crystal; space group; functional; remark; result; experiment
alpha-MnAs; -; GGA-PBE; -; spin moment of Mn 2.87 μB; ordered moment 3.3 μB (for Mn, at 4 K, by neutron diffraction)
hauerite (MnS₂); -; PBE0; -; spin moment of Mn 4.43 μB; ordered moment 5 μB (for Mn, 4.2 K)
Bi2MnTe4; R-3m; GGA-PBE; -; spin moment of Mn 4.26 μB; ordered moment 4.04 μB (for Mn, 10 K, neutron powder diffraction)
alpha-MnMoO4; C2/m; MS2; -; spin moment of Mn 4.02 μB; -
MnPSe₃; R-3; GGA-PBEsol; -; spin moment of Mn 4.08 μB; ordered moment 4.67 μB (for Mn, give or take 0.15, at 15 K, by neutron total scattering, on a powder)
half-Heusler MnNiSb; F-43m; rVV10; -; "spin moment of Mn 3.60 μB; spin moment of Ni 0.30 μB"; ordered moment 3.85 μB (for Mn, XMCD sum rules), ordered moment 0.19 μB (for Ni, 15 K, polarized neutron scattering)
Heusler Mn2VAl; Fm-3m; RPBE; -; "spin moment of Mn 1.48 μB; spin moment of V 0.89 μB"; ordered moment 1.5 μB (for Mn, give or take 0.3, by neutron diffraction), ordered moment 0.9 μB (for V, by neutron diffraction)
full-Heusler Cu₂MnIn; -; r2SCAN+rVV10; -; spin moment of Mn 3.95 μB; -
2-MnP₄; -; rVV10; -; spin moment of Mn 0.00 μB; -
MnBr2; P-3m1; GGA-PBE; -; spin moment of Mn 4.40 μB; ordered moment 5 μB (CdI2 type, for Mn)
Mn2SiO4; Pnma; BEEF-vdW; -; spin moment of Mn 4.18 μB; ordered moment 4.33 μB (tephroite, single crystal, for Mn, 20 K, M2 site, antiferromagnetic component, in applied magnetic field, polarized neutron diffraction)
BaMn2P2; I4/mmm; rVV10; -; spin moment of Mn 1.47 μB; ordered moment 4.2 μB (ThCr2Si2-type tetragonal, powder, for Mn, neutron diffraction)
rock-salt MnS; -; SCAN; -; spin moment of Mn 4.29 μB; ordered moment 5 μB (α, for Mn, low temperature, neutron diffraction)
pyrite-type MnTe₂; -; revPBE+D3; D3 may have made this false; spin moment of Mn 2.65 μB; ordered moment 5 μB (pyrite, for Mn)
Mn₃B₄; Immm; revPBE; -; spin moment of Mn 1.76 μB; ordered moment 2.92 μB (powder, for Mn, Mn at 2(c) site, neutron diffraction)
Mn2O3; Pbca; B3LYP; -; spin moment of Mn 3.35 μB; ordered moment 3.5 μB (for Mn, 2 K, neutron powder diffraction)
cubic perovskite TlMnCl₃; Pm-3m; vdW-DF2; -; spin moment of Mn 4.30 μB; TlMnCl3 (phase not stated): ordered moment 4.7 μB (for Mn, 77 K)
Mn3Si; Fm-3m; LAK; -; spin moment of Mn 3.57 μB; ordered moment 0.19 μB (DO3, for Mn, A,C site)